## rhombohedral ordered Ga0.2In0.8As0.6P0.4 (R3m, #160)
PBEsol results
remark: without LO-TO splitting
top optical phonon: 319 cm-1

## orthorhombic BeCdPo2 (Pmn21, #31)
HSE06 results
remark: without LO-TO splitting
top optical phonon: 443 cm-1

## tetragonal GaBN2 (P-4m2, #115)
BEEF-vdW results
remark: doubtful: the cell and its end members may not have kept one structure
energy of mixing from GaN and BN in the F-43m structure: 357.4 meV/atom

## KAgC2 (P4/mmm), -0.75% biaxial strain in the (110) plane
HSE06 results
volume: 24.4 Å³/atom

## trigonal ordered In0.25Al0.75Sb (P3m1, #156), under biaxial strain of +3% in the (11-20) plane
HSE06 results
strain normal to the (11-20) plane: -1.610 %

## rhombohedral cadmium gallium oxide (Cd2Ga2O5) (R3m, #160)
SevenNet-l3i5 (machine-learned potential) results
lowest optical phonon at the zone centre (negative if imaginary): 37.62 cm⁻¹

## PtNi2Ge3 (P4/mmm)
r2SCAN results
density of states within about 0.2 eV of the Fermi level: 0.449 states/eV per atom

## rhombohedral In5N2PAs2 (R3m, #160), under biaxial strain of +1.6% in the (0001) plane
LDA results
density of states within about 0.2 eV of the Fermi level: 0.091 states/eV per atom

## orthorhombic intermetallic MgAl (Cmcm, #63)
PBEsol results
electron-phonon coupling constant λ: 0.427
electrons' mean free path at 300 K: 15.33 nm

## orthorhombic intermetallic Ti2Ru (Cmcm, #63)
HSE06 results
remark: doubtful: it includes the strain energy of another functional's geometry
energy relative to the P4/mmm structure: -25.64 meV/atom

## Ta2NbC2N (Cm)
r2SCAN results
density of states within about 0.4 eV of the Fermi level: 0.582 states/eV per atom
highest zone-centre vibration of the computed cell: 610.9 cm⁻¹
energy of mixing from Ta2NbN3 and Ta2NbC3 in the Amm2 structure: -18.52 meV/atom

## chalcostibite copper antimony disulfide, under biaxial strain of +2.4% in the (100) plane
r2SCAN results
volume: 21.8 Å³/atom
expt.: unstrained CuSbS2 (Pnma): volume 20.70 Å³/atom (diffraction)

## tetragonal ordered K0.75Rb0.25MgBi (I4mm, #107)
SCAN results
remark: doubtful
hole mass (harmonic mean over directions): 0.429 m_e

## tetragonal intermetallic NbMoCu (P4/nmm, #129)
HSE06 results
calculated band gap: 0.00 eV

## trigonal ordered Ba0.5Ca0.5LiZn (P-3m1, #164)
r2SCAN results
lowest optical phonon at the zone centre (negative if imaginary): 50.15 cm⁻¹

## trigonal magnesium beryllium selenide (Mg7BeSe8) (P3m1, #156)
PBEsol results
mean electronic relative permittivity: 4.938
mean lattice thermal conductivity at 300 K: 8.746 W/(m K)
lattice thermal conductivity across the c axis at 300 K: 8.553 W/(m K)
lattice thermal conductivity along the c axis at 300 K: 9.131 W/(m K)
mean lattice thermal conductivity at 300 K with a single isotope of each element: 9.182 W/(m K)
long-wavelength refractive index (mean over directions): 2.222

## trigonal intermetallic ScPd2AgGa2 (P-3m1, #164)
N12 results
remark: doubtful: it includes the strain energy of another functional's geometry
energy of formation: -0.64 eV/atom

## rhombohedral intermetallic Cs3KBeBi2 (R3m, #160)
HLE16 results
mean electron mass: 0.36 m_e

## tetragonal calcium palladium gold phosphide (CaPdAuP2) (I-4m2, #119)
PET-OMat-S (machine-learned potential) results
volume: 18.1 Å³/atom

## cubic Ba4TeO3 (Pm-3m, #221)
r2SCAN results
remark: doubtful: the cell and its end members may not have kept one structure
energy of mixing from BaO and BaTe in the Fm-3m structure: 556.4 meV/atom

## Hf2CSn MAX phase (P63/mmc), +4.5% shear strain between [1-100] and [0001]
optB88-vdW results
density of states within about 0.2 eV of the Fermi level: 0.379 states/eV per atom

## tetragonal intermetallic Hf2RhAg3 (P4mm, #99)
PBEsol results
energy of formation: -0.28 eV/atom

## hexagonal sodium calcium lutetium hydride (NaCaLuH6) (P-6, #174), under biaxial strain of -0.5% in the (0001) plane
r2SCANh results
calculated band gap: 4.26 eV

## cubic calcium indate (Fd-3m, #227), under biaxial strain of -1.2% in the (001) plane
SevenNet-0 (machine-learned potential) results
volume: 14.7 Å³/atom

## ZrAgSn (I4mm)
PBEsol results
resistivity times mean free path, ρλ (along c): 24.36 10⁻¹⁶ Ω m²

## tetragonal intermetallic CoPd3 (P4/mmm, #123), under biaxial strain of +2% in the (001) plane
PBEsol results
net moment: 0.75 μB/atom
expt.: unstrained CoPd3 (alloy, Fm-3m): saturation moment per atom 0.85 μB (magnetic induction)

## monoclinic Mg2BN2Cl (C2/c, #15)
PBEsol results
mean electron mass: 0.39 m_e

## rhombohedral strontium lanthanum hafnium oxide (SrLa2HfO6) (R3, #146)
r2SCAN results
elastic Debye temperature: 359.9 K

## orthorhombic In2B3As2Sb3 (Imm2, #44)
r2SCAN results
lattice constant a: 3.853 Å
lattice constant b: 3.908 Å
lattice constant c: 29.24 Å
density: 5.861 g/cm³
mean distance to the nearest neighbour: 2.352 Å

## hafnon (hafnium silicate)
r2SCAN results
shear modulus (Hill average): 117.8 GPa
Young's modulus (Hill average): 304.2 GPa
elastic constant C11: 460.8 GPa
elastic constant C12: 74.09 GPa
elastic constant C13: 158.6 GPa
expt.: Young's modulus 297 GPa (powder, nanoindentation)

## rhombohedral scandium tungsten oxide (Sc6WO12) (R-3, #148), strained +1.8% in shear between [1-100] and [0001]
SevenNet-0 (machine-learned potential) results
remark: without LO-TO splitting
top optical phonon: 781 cm-1

## CaCd2As2 (P-3m1)
LDA results
volume: 22.5 Å³/atom
expt.: volume 23.99 Å³/atom (diffraction)